We ran PBEsol on β-Si3N4 (input structure in space group P63/m) (remark: without LO-TO splitting) and found that its top zone-centre optical mode is 1043 cm⁻¹. When Si3N4 (P63/m) is measured, the highest zone-centre phonon is 1047 cm⁻¹ (Raman). We ran LDA on WTa3S7Se (P3m1) (remark: doubtful) and found that its density of electronic states g(E) within roughly 0.4 eV on either side of the Fermi level is 0.489 states/eV per atom.